DFT results

According to r2SCAN+rVV10, AlInCs2F6 (Fm-3m, #225) has a computed electronic band gap of 4.7 eV.
At the HSE06+D3 level, In3P3Se4S8 (C2, #5) shows a computed electronic band gap of 2.9 eV.
At the r2SCANh level, rosiaite-type MnSb2O6 shows a computed electronic band gap of 2.6 eV. Experimentally, MnSb2O6 (P321) has a band gap of 1.78 eV (nanostructure, photoacoustic spectroscopy).
At the HSE06 level, GaTeI (Pnma, #62) shows a computed electronic band gap of 2.3 eV.
According to HSE06, Bi2Ag4O5 (Pnna, #52) has a computed electronic band gap of 2.8 eV.
At the HSE06 level, BiAl7Ga7CuAs16 (C2, #5) shows a computed electronic band gap of 0.0 eV.
According to HSE06, V2MgO6 (C2/m, #12) has a computed electronic band gap of 4.3 eV.
At the HSE06 level, LaSbI6 (P1, #1) shows a computed electronic band gap of 2.8 eV.
According to r2SCAN, WCrGe (I4/mmm) has a computed electronic band gap of 0.0 eV.
According to HSE06, BaO (P6_3/mmc, #194) has a computed electronic band gap of 3.8 eV. In experiments on BaO (rocksalt, Fm-3m), the band gap is 4.0 eV.
At the an optimally tuned hybrid level, alpha-AlNaO2 shows a computed electronic band gap of 8.7 eV.
At the r2SCAN level, IrGa2O6 (Pnnm, #58) shows a computed electronic band gap of 0.0 eV.
At the HSE06 level, Lu4Zr3O10SCl2 (Pm) shows a computed electronic band gap of 4.6 eV.
At the HSE06 level, Cu3Ga3Si5P8S4 (P1) shows a computed electronic band gap of 2.1 eV.
At the r2SCAN level, ZrRu2Si (Fm-3m, #225) shows a computed electronic band gap of 0.4 eV.
At the HSE06 level, Ca4Ti3O10 (Pbca) shows a computed electronic band gap of 4.0 eV.
According to r2SCAN, MnFeCr10N12 (P4mm) has a computed electronic band gap of 0.0 eV.
According to r2SCAN+D4, schmitterite (UTeO5) has a computed electronic band gap of 2.3 eV.
According to HSE06, In2Ag2TeSe3 (C2, #5) has a computed electronic band gap of 0.9 eV.
At the HSE06 level, Na8As2S (C2/m, #12) shows a computed electronic band gap of 0.9 eV.
According to r2SCAN, Co6ScGe6 (P6/mmm, #191) has a computed electronic band gap of 0.0 eV.
According to r2SCAN, Nb2ZrC3 (C2/m, #12) has a computed electronic band gap of 0.0 eV.
According to HSE06, AuLaO2 (R-3m, #166) has a computed electronic band gap of 3.7 eV.
According to HSE06, NH4Cd2F5 (P2_1/m, #11) has a computed electronic band gap of 5.8 eV.
At the HSE06 level, AlBeMgAgSe4 (I-4, #82) shows a computed electronic band gap of 3.2 eV.
According to B3LYP, pyrite-type PtO2 has a computed electronic band gap of 1.5 eV. Experimentally, PtO2 (P-3m1) has a band gap of 1.8 eV (nanostructure, quoted from Jin et al.).
According to r2SCANh, Ga26BiAs27 (F-43m) has a computed electronic band gap of 0.3 eV.
At the r2SCAN+U level, Na3LiDy4Cu24O32 (Im-3) (remark: 4f levels left out) shows a computed electronic band gap of 0.9 eV.
At the HSE06 level, In2SnTe (I-42d) shows a computed electronic band gap of 0.3 eV.
According to HSE06, Y2O2Se (I4/mmm, #139) has a computed electronic band gap of 3.0 eV.
According to r2SCAN, Ta2OsAl3 (P63/mmc) has a computed electronic band gap of 0.0 eV.
According to r2SCAN, Sc2SeS2 (Immm, #71) has a computed electronic band gap of 1.6 eV.